MACE-MPA-0 (machine-learned potential) predicts that ZnCdO<sub>2</sub> (P-6m2, hexagonal) has a volume of 14 Å³ per atom.
In experiments on Zn2Hf (Fd-3m), the volume is 16.34 Å³/atom (diffraction). GGA-PBE gives C15 Zn<sub>2</sub>Hf a volume of 17 Å³ per atom.
When MgS (Fm-3m) is measured, the volume is 17.61 Å³/atom (diffraction). r²SCAN+D3(BJ)-ATM predicts that rock-salt MgS has a volume of 17 Å³ per atom.
EAM (force field) predicts that Al<sub>3</sub>Ti (Pmm2, orthorhombic) has a volume of 17 Å³ per atom.
r²SCAN gives TaHfN (Pm, monoclinic) (ordered, space group Pm, 42% unlike pairs) a volume of 14 Å³ per atom.
MACE-MPA-0 (machine-learned potential) predicts that MnCrLa<sub>2</sub>S<sub>6</sub> (Fm-3m, cubic) has a volume of 21 Å³ per atom.
LDA predicts that ZnPbTe<sub>2</sub> (R-3m, rhombohedral) (at a pressure of 1 GPa) has a volume of 27 Å³ per atom.
PET-MAD-S 1.6 (machine-learned potential) gives B8N7P (Pm) a volume of 7 Å³ per atom.
PBE+U predicts that MnWO5 (P4/n, tetragonal) has a volume of 13 Å³ per atom.
RPBE predicts that CsRbF2 (R-3m) has a volume of 28 Å³ per atom.
PBE+U gives Mn3Pd4O6F6 (I-43m) a volume of 15 Å³ per atom.
r²SCAN predicts that GaInAs<sub>2</sub> (Fdd2, orthorhombic) has a volume of 25 Å³ per atom.
SCAN gives Ba3Al3SiGe2 (R32) a volume of 28 Å³ per atom.
Experiment gives unstrained Bi2Pt (Pa-3) a volume of 25.08 Å³/atom (diffraction). r²SCAN gives Bi<sub>2</sub>Pt (P31m, trigonal) (biaxially strained by -3% in the (0001) plane) a volume of 26 Å³ per atom.
Experiment gives FeCo (Pm-3m) a volume of 11.66 Å³/atom (diffraction). MACE-MPA-0 (machine-learned potential) predicts that FeCo (Imma, orthorhombic) has a volume of 12 Å³ per atom.
GGA-PBE gives In5AlP6 (P-4m2) (+2.4% uniaxial strain along [001]) a volume of 26 Å³ per atom.
In the lab, IrSi (Pnma) shows a volume of 13.99 Å³/atom (diffraction). r²SCAN predicts that IrSi (Pm-3m, cubic) has a volume of 13 Å³ per atom.
GGA-PBEsol predicts that Sc<sub>2</sub>PBr (P4/mmm, tetragonal) has a volume of 18 Å³ per atom.
rev-vdW-DF2 gives Ge<sub>2</sub>BiSb<sub>3</sub>S<sub>8</sub> (Cm, monoclinic) a volume of 23 Å³ per atom.
GGA-PBE gives Co<sub>23</sub>B<sub>3</sub>C<sub>3</sub> (R3m, rhombohedral) a volume of 10 Å³ per atom.
GGA-PBEsol predicts that Co5Ni3SiGe3 (P3m1) (at 12 GPa) has a volume of 11 Å³ per atom.
r²SCAN predicts that SnSi3 (Pmma) has a volume of 23 Å³ per atom.
PET-OMAD-S (machine-learned potential) gives SnPbBa<sub>2</sub>O<sub>6</sub> (P4/mmm, tetragonal) a volume of 15 Å³ per atom.
In the lab, TiAl2 (Cmmm) shows a volume of 16.09 Å³/atom (diffraction). GGA-PBEsol predicts that TiAl2 (Fm-3m) has a volume of 19 Å³ per atom.